Calculated properties

HISS+SOC gives a (10-10) thin film of BaO (around 8 angstroms thick, outermost barium swapped out for calcium) a conduction band minimum below the vacuum level of 1.55 eV. PBEsol predicts that BaCdOS (11-20) [P6₃mc] (8.3 Å slab) has a conduction band minimum below the vacuum level of 2.52 eV. SOGGA predicts that the (11-20) surface of Ti3Pt2NiGe3 [P3m1] (8.2 Å film) has a conduction band minimum below the vacuum level of 4.11 eV. MS-PBEl predicts that LaAuO (101) [P4/nmm] (7.0 Å slab) has a conduction band minimum below the vacuum level of 2.79 eV. HSE06 gives RbCl₃ (100) [P-1] (11.0 Å slab) a conduction band minimum below the vacuum level of 3.85 eV. HSE12 gives Cd₄HgSeTe₄ (100) [Imm2] (9.1 Å slab) a conduction band minimum below the vacuum level of 3.75 eV. r²SCAN+rVV10 gives Sc₃BiS₆ (010) [P2₁/m] (5.6 Å slab) a conduction band minimum below the vacuum level of 4.43 eV. LDA predicts that PbCO₂Cl (110) [C2/m] (16.6 Å slab) has a conduction band minimum below the vacuum level of 3.81 eV. r2SCAN gives Ra₂MgF₆ (100) [I4/mmm] (4.1 Å slab) a conduction band minimum below the vacuum level of 1.33 eV. HSE06 predicts that SrTiO₃ (10-11) [R-3] (4.4 Å slab) has a conduction band minimum below the vacuum level of 1.13 eV. In the lab, SrTiO3 (perovskite, Pm-3m) shows an electron affinity of 4.1 eV (single crystal). rVV10 gives a 2D sheet of Sb₆STe₈ [Cm] (2-layer slab) (remark: doubtful) a conduction band minimum below the vacuum level of 4.90 eV. r2SCAN gives CaBe₂P₂ (10-11) [P-3m1] (8.7 Å slab) a conduction band minimum below the vacuum level of 2.61 eV. r²SCAN+D4+SOC predicts that the (11-20) surface of LaOH [R-3m] (10.0 Å film) has a conduction band minimum below the vacuum level of 1.05 eV. HSEsol predicts that a (10-11) thin film of Na₂Li₂PbSb₂ (about 8 Å thick, orientation given in the ordered crystal's axes, with silver in place of the outermost lithium) has a conduction band minimum below the vacuum level of 3.50 eV. r2SCAN gives GaB₂P₂Sb (11-20) [P3m1] (7.2 Å slab) a conduction band minimum below the vacuum level of 4.56 eV. r2SCAN gives CsPbTlCl₆ (11-20) [P312] (7.2 Å slab) a conduction band minimum below the vacuum level of 4.54 eV. r2SCAN gives beta-Be₃N₂ (10-10) (7.4 Å slab) a conduction band minimum below the vacuum level of 1.91 eV. HSE06 predicts that CdGePAs (010) [Cc] (4.1 Å slab) has a conduction band minimum below the vacuum level of 4.17 eV. HISS+SOC predicts that a (010) film of CaInBr3 (about 14 Å thick) has a conduction band minimum below the vacuum level of 2.77 eV. HISS gives Li₂ZrF₆ (11-20) [P-31m] (10.0 Å slab) a conduction band minimum below the vacuum level of 1.46 eV. PBEsol gives the (001) surface of BaCaSn [Pnma] (14.3 Å film) a conduction band minimum below the vacuum level of 2.10 eV. HSEsol+SOC gives GeTe₂ (110) [I-42d] (8.2 Å slab) a conduction band minimum below the vacuum level of 4.18 eV. HSEsol predicts that Ca₃N₂ (11-20) [P-3m1] (7.7 Å slab) has a conduction band minimum below the vacuum level of 1.85 eV. HSE12 gives RbCrI₃ (100) [C2/m] (20.4 Å slab) a conduction band minimum below the vacuum level of 2.81 eV. r2SCAN gives the (110) surface of CaC4O4 [I41/amd] (7.3 Å film) a conduction band minimum below the vacuum level of 3.43 eV. HSE06 predicts that Ga₄AlP₃As₂ (11-20) [R3m] (5.9 Å slab) has a conduction band minimum below the vacuum level of 4.76 eV. r²SCAN+D4 predicts that the (100) surface of Cs2CuAuI6 [I4/mmm] (16.1 Å film) has a conduction band minimum below the vacuum level of 4.89 eV. r²SCAN+SOC predicts that the (001) surface of Li3Ba2NbN4 [C2/c] (19.1 Å film) has a conduction band minimum below the vacuum level of 1.06 eV. r²SCAN+SOC gives CuGeAsS (11-20) [R3m] (7.6 Å slab) a conduction band minimum below the vacuum level of 4.69 eV. r2SCAN predicts that B₄NP₂As (010) [Cm] (6.1 Å slab) has a conduction band minimum below the vacuum level of 4.41 eV. HSE06 gives the (10-10) surface of Cs4RbCuSb2 [R-3m] (9.1 Å film) a conduction band minimum below the vacuum level of 1.34 eV. r²SCAN+rVV10 gives the (001) surface of Ge3Si [P21/m] (13.0 Å film, hydrogen-capped) a conduction band minimum below the vacuum level of 3.73 eV.